Computed values

Task: estimate the PBE+SOC result for the (110) PbNa surface (space group P4/mmm) (9.5 Å film).
Answer: density of states within about 0.2 eV of the Fermi level 0.496 states/eV per atom

Q: What does PBE give for a neutral copper monovacancy (VCu) (8-fold site) in Ga₄Cu₃Ba (space group P4/mmm) (32-atom cell, from the pure elements)?
A: The formation energy is 0.7 eV.

Q: What does PBE give for GaIn₅N₆ (space group Cm)?
A: The density is 6.576 g/cm³, the mean distance to the nearest neighbour is 2.093 Å, the lattice constant a is 6.080 Å, the lattice constant b is 10.54 Å, the lattice constant c is 6.078 Å and the β of the conventional cell is 109.4 °.

Task: estimate the r²SCAN result for VNb2N3 (space group P-62m).
Answer: theoretical band gap 0.0 eV

Q: What does PBEsol give for a gallium atom occupying an antimony lattice site (GaSb) in half-Heusler CoNbSb (1 in 8)?
A: The density of states within about 0.4 eV of the Fermi level is 1.084 states/eV per atom.

Task: estimate the PBE result for the (101̄0) ZnCdS₂ surface (space group P6₃mc) (3.5 Å film).
Answer: ionization potential 5.8 eV

Q: What does PBE give for Mn₂STe (space group R3m)?
A: The volume is 26 Å³/atom.

Task: estimate the PBEsol result for the (100) Mo₃W₂ surface (space group C2/m) (3.5 Å film).
Answer: surface energy 3.5 J/m2

Q: What does LDA give for a neutral titanium monovacancy (VTi) in Ti₂SiGe (space group P2/m) (24-atom cell, from the pure elements) (remark: doubtful: it includes the strain energy of another functional's geometry)?
A: The formation energy is 2.3 eV.

Q: What does r²SCAN give for the (112̄0) ZnMgO₂ surface (space group P3m1) (8.2 Å film)?
A: The surface energy is 1.4 J/m2.

Task: estimate the r²SCAN+D3(BJ) result for a freestanding sheet of MoW₂S₅Se (space group Cm) (1 layer) (remark: doubtful).
Answer: electron affinity 3.9 eV

Q: What does PBEsol give for the (110) ZnLi surface (space group Pm3̄m) (6.4 Å film)?
A: The surface energy is 0.8 J/m2.

Task: estimate the PBE result for an arsenic atom occupying a silicon lattice site (AsSi) (next to 3 Li and 4 Si) in ZnLi₂Si₃ (space group Cm) (1 in 12).
Answer: density of states within about 0.4 eV of the Fermi level 0.208 states/eV per atom

Q: What does r²SCAN give for neutral interstitial oxygen (Oᵢ) in ZnCdTe₂ (space group P4̄m2) (32-atom cell)?
A: The largest shift of a host atom is 0.592 Å.

Task: estimate the MACE-MPA-0 (machine-learned potential) result for GaAlCu₂S₄ (space group I4̄).
Answer: volume 19 Å³/atom

Task: estimate the PBEsol result for S substituting for P (site 2 of 2) in Ga5P2As3 (space group R3m) (1 in 8).
Answer: substitution energy 0.3 eV

Task: estimate the PBE result for an indium atom occupying a tin lattice site (InSn) (site 1 of 2) in Sn₂Si₄CGe₅ (space group P1) (1 in 4).
Answer: density of states within about 0.4 eV of the Fermi level 0.153 states/eV per atom

Q: What does revPBE give for a freestanding sheet of Sn₂TiZrS₈ (remark: doubtful: it includes the strain energy of another functional's geometry)?
A: The energy of mixing from ZrSnS4 and TiSnS4 as such sheets is 3.000 meV/atom.

Task: estimate the PBE result for the (100) trirutile MgSb₂O₆ surface (9.5 Å film).
Answer: electron affinity 6.6 eV

Task: estimate the LDA+SOC result for the (001) bcc In surface (11.2 Å film).
Answer: work function 4.1 eV
In the lab, In (I4/mmm) shows a work function of 4.12 eV.

Q: What does LDA give for Si₂GeC (space group P4̄m2)?
A: The volume is 15 Å³/atom.

Task: estimate the HSE06@PBE result for the (100) beta-AlGaO₃ surface (17.9 Å film).
Answer: theoretical band gap 4.8 eV
Measurements on AlGaO3 (alloy, R-3c) find a band gap of 6.45 eV (film, XPS energy-loss onset).

Q: What does PBE+D3(BJ) give for a sheet of MgSn5O6 (space group Pm) (2 layers)?
A: The mean distance to the nearest neighbour is 2.146 Å, the height between the outermost atoms is 7.261 Å and the mean spacing of the layers is 4.777 Å.

Task: estimate the PBE result for wurtzite GaP.
Answer: lattice constant a 3.880 Å and lattice constant c 6.394 Å
In experiments on GaP (P63mc), a = 3.842, c = 6.335 Å (nanostructure, synchrotron X-ray diffraction).

Task: estimate the PBEsol result for Al₅PAs₄ (space group Imm2) (remark: doubtful).
Answer: electron effective mass 0.31 m_e

Q: What does r²SCAN give for the (010) InAgS₂ surface (space group Pna2₁) (12.3 Å film)?
A: The ionization potential is 6.1 eV.

Task: estimate the PBE result for the (11-20) surface of MgHgZnTe3 (space group P3m1) (6.7 Å film).
Answer: ionization potential 5.2 eV

Q: What does r²SCAN give for the (010) surface of Sn2Sb2Te5 (space group Cm) (12.4 Å film) (remark: doubtful: it includes the strain energy of another functional's geometry)?
A: The surface energy is 0.2 J/m2.

Task: estimate the revPBE+D3(BJ) result for a (001) surface slab of TlNa (about 8 Å thick, with Ag for the outermost Na).
Answer: work function 3.7 eV

Task: estimate the PBEsol result for a gallium atom occupying a silicon lattice site (GaSi) in B20 RuSi (1 in 16).
Answer: theoretical gap between filled and empty levels 0.000 eV

Task: estimate the LAK result for the (010) SnSi₂Ge₃ surface (space group Imm2) (12.1 Å film, hydrogen-capped).
Answer: ionization potential 4.3 eV

Task: estimate the PBEsol result for LuGa3 (space group Pm-3m) (remark: doubtful).
Answer: mean Fermi velocity 7.446 10⁵ m/s